At the r2SCAN meta-GGA level, the (100) surface of pyrochlore Y2Ti2O7 in Fd-3m shows a surface energy of 1.76 J/m².

According to r2SCAN meta-GGA, C1 Mg1 Th3 in Pm$\bar{3}$m has a shear modulus of 51 GPa and a Young's modulus of 125 GPa.

According to r2SCAN meta-GGA, Ti3 W1 in P2$_1$/m has a bulk modulus of 137 GPa.

At the HSE06 hybrid DFT level, Sb2 Se2 Te1 in R$\bar{3}$m shows a calculated band gap of 0.73 eV.

At the HSE06 hybrid DFT level, Ac1 Nb1 O4 in I4$_1$/a shows a calculated least direct gap of 6.07 eV.

According to r2SCAN meta-GGA, half-Heusler MgNiSb has a net magnetic moment of 0.00 μB per atom.

According to r2SCAN meta-GGA, the (001) surface of Ag2HgSnSeS3 in Cm (remark: may be polar) has a surface energy of 0.82 J/m².

According to HSE06 hybrid DFT, O9 Ti2 V4 in P$\bar{3}$c1 has a calculated least direct gap of 1.81 eV, a density of 4.81 g/cm³ and an energy above competing phases of -4 meV/atom.

At the r2SCAN meta-GGA level, Ru1 Zn4 Zr1(041) surface in Cmcm (remark: perhaps lowered by a distortion) shows a surface energy of 1.13 J/m².

According to HSE06 hybrid DFT, Be1 O3 Zn2 in Imm2 has a calculated band gap of 3.57 eV.

At the r2SCAN meta-GGA level, CsCl-type IrGa in Pm$\bar{3}$m shows a volume of 13.9 Å³ per atom. Experimentally, it has a volume of 13.55 Å³/atom (diffraction).

At the r2SCAN meta-GGA level, Ga1 Hf1 Rh1 in P$\bar{6}$2m shows a density of 11.81 g/cm³, an energy above competing phases of -19 meV/atom, a cohesive energy of 5.78 eV/atom and a states at Fermi level of 0.69 per eV per atom.

At the DFT (PBEsol) level, Cr1 Nb4 Si3 in I4/mcm shows a bulk modulus of 213 GPa.

According to r2SCAN meta-GGA, SmFe2H6 in R3m (no spin) has a formation energy of -0.11 eV per atom.

According to r2SCAN meta-GGA, TeO3 in R-3c has a volume of 11.5 Å³ per atom. Experimentally, it has a volume of 11.35 Å³/atom (diffraction).

At the HSE06 hybrid DFT level, CoRh2O4 in Fd-3m shows a formation energy of -1.15 eV per atom.